Within Stillinger-Weber (force field), ordered Cd0.5Zn0.5Se [P6_3mc, no. 186] (+1.5% biaxial strain in the (0001) plane) is found to have a total energy per atom referenced to zero strain of 4.510 meV/atom and a mean in-plane stress σ_∥ (positive = tensile) of 1.892 GPa. Within HSE06, LuScTaNbO8 [P2] is found to have a calculated band gap of 5.31 eV. Within PET-OMat-S (machine-learned potential), YBaCuMnO5 [P4mm] is found to have an arithmetic mean of the Voigt and Reuss shear moduli of 50.47 GPa, an E_VRH of 130.3 GPa, a C11 of 221.3 GPa, a C12 of 147.9 GPa, a C13 of 70.99 GPa and a C33 of 86.37 GPa. SnTiPb2O6 [P4mm, no. 99] was studied in PBEsol, where its calculated lowest direct band-gap energy E_dir equals 2.063 eV. ordered Ga0.5In0.5N [P4/mmm, no. 123] was studied in PET-OMat-S (machine-learned potential), where its formation energy per atom equals 0.21 eV atom⁻¹. Within vdW-DF-cx, Ga6WZr [C2/m, no. 12] is found to have a mean density of states in a window of roughly ±0.2 eV centred on E_F of 0.353 states/eV per atom. ordered Sn0.2Si0.3Ge0.5 [I-4m2, no. 119] was studied in rSCAN, where its cell volume per atom equals 24.1 Å3/atom. Within MACE-MPA-0 (machine-learned potential), MgSc2GeO6 [P21/c] is found to have a lowest optical phonon frequency at Γ (imaginary shown as negative) of 109.0 cm⁻¹. Within HSE06@PBE, indium monosulfide [I4/mcm, no. 140] is found to have a calculated lowest direct band-gap energy E_dir of 0.777 eV. Experimentally, InS (orthorhombic, Pnnm) has a smallest direct gap of 2.58 eV (single crystal, 10 K, optical absorption). zirconium germanate [Cmmm, no. 65] was studied in PBE (remark: without LO-TO splitting), where its highest-frequency Γ mode without LO–TO splitting equals 756 cm⁻¹. In the lab, ZrGeO4 (I41/a) shows a highest zone-centre phonon of 802 cm⁻¹ (powder, Raman spectroscopy). Within WC, VTeF2 [P4/mmm] (on the lattice of TaTeF2) is found to have a mean density of states in a window of roughly ±0.2 eV centred on E_F of 0.850 states/eV per atom, an average v_F of 2.287 10⁵ m/s, a near-E_F spin polarization of 75.26 % and a largest on-site spin moment of 1.692 μB. wurtzite mercuric sulfide was studied in PBE (remark: doubtful), where its C44 equals 12.87 GPa, its polycrystalline Poisson's ratio ν (Hill average) equals 0.363, its aggregate compressional wave velocity V_P equals 3.131 km/s, its shear sound speed (polycrystalline) equals 1.452 km/s and its Debye characteristic temperature from elastic data equals 162.2 K. When HgS (cinnabar, P3121) is measured, the longitudinal speed of sound is 2.4 km/s and the transverse speed of sound is 1.27 km/s. When HgS (phase not stated) is measured, the Debye temperature is 152 K (calorimetric, extrapolated to 0 K). Zn4SSe2Te [Ama2, no. 40] was studied in PET-OMat-S (machine-learned potential), where its formation energy per atom equals -0.65 eV atom⁻¹. Within PBE, Sn2Ge3SiN8 [C2] (+2.4% biaxial strain in the (001) plane) is found to have a cell volume per atom of 12.9 Å3/atom. Within HSE06, ordered InSb0.25P0.75 [P-43m, no. 215] is found to have a calculated lowest direct band-gap energy E_dir of 0.778 eV. Sc3BN4 [Pm] was studied in PBEsol, where its cell volume per atom equals 11.9 Å3/atom.